Simulation summary

| Compound | Space group | System | observed | Functional | Remark | Result |
|---|---|---|---|---|---|---|
| MgPb | Pmma | +3% biaxial strain in the (001) plane, other dimensions held | - | PBE | - | calculated band gap 0.00 eV |
| WS3 | Pm-3m | - | - | SevenNet-0 (machine-learned potential) | - | lowest optical phonon at the zone centre (negative if imaginary) -139.6 cm⁻¹ |
| AgAuSe | Cmcm | - | - | SevenNet-0 (machine-learned potential) | - | lowest optical phonon at the zone centre (negative if imaginary) 30.32 cm⁻¹ |
| Li6SbBi | R-3m | -0.5% biaxial strain in the (0001) plane | - | PBEsol | - | mean electron mass 0.35 electron masses |
| Mn5O8 | C2/m | +2% biaxial strain in the (001) plane | Mn5O8 (C2/m): a = 10.34, b = 5.72, c = 4.85 Å (powder X-ray diffraction, on the paper's own axes); unstrained Mn5O8 (monoclinic, C2/m): density = 4.85 g/cm³ (293 K) | PBEsol | doubtful: this method may have relaxed the cell to another structure than the given one | lattice constant a 9.757 Å; lattice constant b 5.771 Å; lattice constant c 4.802 Å; density 5.033 g/cm³; mean distance to the nearest neighbour 1.890 Å; shortest distance from Mn to its first shell of neighbours 1.867 Å |
| HfSiO4 | Cmmm | - | HfSiO4 (hafnon (zircon structure), I41/amd): formation enthalpy = -2050.6 kJ/mol (298 K, drop solution calorimetry) | r2SCAN | doubtful: it includes the strain energy of another functional's geometry | energy of formation -3.09 eV per atom |
| GaVGe2 | R3m | at 3 GPa | - | PBE+D3(BJ) | - | lattice constant a 2.787 Å; lattice constant c 28.14 Å; density 6.999 g/cm³; mean distance to the nearest neighbour 2.682 Å; shortest distance from Ge to its first shell of neighbours 2.652 Å; longest distance from Ge to its first shell of neighbours 3.157 Å |
| MnFeCo2 | P2/m | +1% uniaxial strain along [100] | - | PBE | - | lattice constant a 2.501 Å; lattice constant b 4.005 Å; lattice constant c 4.700 Å; density 8.179 g/cm³; mean distance to the nearest neighbour 2.449 Å; shortest distance from Fe to its first shell of neighbours 2.443 Å |
| GeSiCSn | P3m1 | -2.4% uniaxial strain along [11-20] | - | r2SCAN | - | density of states within about 0.2 eV of the Fermi level 0.050 states/eV per atom |
| Ga2TeSe | P3m1 | +0.8% biaxial strain in the (0001) plane | - | r2SCAN+D3(BJ) | - | lattice constant a 3.951 Å; lattice constant c 32.73 Å; density 5.193 g/cm³; mean distance to the nearest neighbour 2.501 Å; shortest distance from Ga to its first shell of neighbours 2.418 Å; longest distance from Ga to its first shell of neighbours 2.632 Å |
| MgAlSe2I | P2/m | +3.6% shear strain between [001] and [010] | - | PBEsol | - | static permittivity 15.9 |
| CdHgCa2S4 | P3m1 | - | - | PBEsol | - | mean electron mass 0.13 electron masses |
| W2CrO9 | Cmmm | on the lattice of W2MoO9 | - | PBE | - | density of states within about 0.4 eV of the Fermi level 0.451 states/eV per atom; largest spin moment on one atom 0.000 μB; spin polarisation near the Fermi level -13.90 % |
| ZrSi4C5 | R3m | - | - | PBE | - | volume 11.6 Å³ per atom |
| HgZn3S4 | P3m1 | +1.5% biaxial strain in the (0001) plane | - | PW91 | - | mean electron mass 0.12 electron masses |
| Al2NAs | Pmn21 | +2% uniaxial strain along [100] | - | LDA | - | volume 15.1 Å³ per atom |